Computed values

Calculations on the ordered Cd<sub>0.5</sub>Hg<sub>0.5</sub>Te (11-20) surface (P3m1) (9.2 Å slab) with GGA-PBEsol yield an electron affinity χ of 4.02 eV.
With vdW-DF-cx, we obtain for the point defect P<sub>S</sub> in 2H-MoS<sub>2</sub> (P6<sub>3</sub>/mmc) ((0001)-oriented, in-plane biaxial strain of +0.75%, 1 of 16 sites doped) (remark: doubtful: it includes the strain energy of another functional's geometry) a substitution energy of 1.78 eV.
With GGA-PBE, we obtain for Zn<sub>3</sub>Ga<sub>2</sub>GeO<sub>8</sub> (Cm) a mean nearest-neighbour (NN) distance of zinc for a coordination number of 4 of 2.047 Å.
Calculations on AlGa3P2As2 (R3m) with GFN1-xTB (tight binding) yield a cell volume per atom of 22.7 Å3/atom.
With GGA-PBEsol, we obtain for the neutral point defect V<sub>Zn</sub> in InGaZnO<sub>4</sub> (R3m) (relative to the pure elements, supercell of 28 atoms) a defect formation enthalpy ΔH<sub>f</sub> of 6.06 eV.
With GGA-PBE, we obtain for hcp Ti a near-Fermi-level density of states (DOS, window half-width ≈ 0.4 eV) of 1.255 states/eV per atom.
With PBEsol+D3, we obtain for a 2D sheet of MgSn<sub>3</sub>O<sub>4</sub> (Amm2) (1L) (remark: doubtful) an ionization energy of 5.14 eV.
In the lab, the (111) surface of Cu2O (Pn-3m) shows an ionisation energy of 5.62 eV (cuprite, simple cubic, (111) face, 300 K, photoemission with 6 eV laser light). With HSE03, we obtain for the (111) surface of Cu2O (Pn-3m) (4.9 Å film) an ionization energy of 5.88 eV.
Calculations on a (001) film of TiO2 (about 14 Å thick, with S for the outermost O) with HSE yield an electron affinity χ of 4.73 eV.
Calculations on ScAl<sub>2</sub>Ru<sub>3</sub> (P-3m1) with PET-MAD-S 1.6 (machine-learned potential) yield a modulus of rigidity (Hill average) of 82.98 GPa, a Hill-averaged Young's modulus of 215.5 GPa, a highest zone-center phonon frequency of the computed cell of 306.9 cm⁻¹, an enthalpy of mixing ΔH<sub>mix</sub> from the Pm-3m end members ScRu and AlRu of 13.15 meV per atom, a ν<sub>H</sub> of 0.298 and a longitudinal wave velocity of the polycrystalline aggregate of 6.097 km/s.
Calculations on the (11-20) surface of Al4P3As (R3m) (5.9 Å film) with GGA-PBE yield an ionization energy of 5.49 eV.
Calculations on HfVSi<sub>2</sub>Ge<sub>2</sub> (F222) with SevenNet-0 (machine-learned potential) yield a cell volume per atom of 15.4 Å3/atom.
Calculations on the (010) surface of InGaS3 (Cc) (13.3 Å film) with GGA-PBE yield an ionization energy of 5.95 eV.
With optB88-vdW, we obtain for the β-SiC (110) surface (hydrogen-terminated film, 9.3 Å thick) an electron affinity χ of 3.07 eV.
Calculations on MnFeCo<sub>2</sub>P<sub>2</sub> (Pmn2<sub>1</sub>) with SevenNet-l3i5 (machine-learned potential) yield an isotropic aggregate V<sub>S</sub> of 2.863 km/s and an elastic Debye temperature θ<sub>D</sub> of 427.7 K.
With GGA-PBE, we obtain for ZnInGaTe<sub>4</sub> (I-4) an E<sub>f</sub> of -0.38 eV/atom.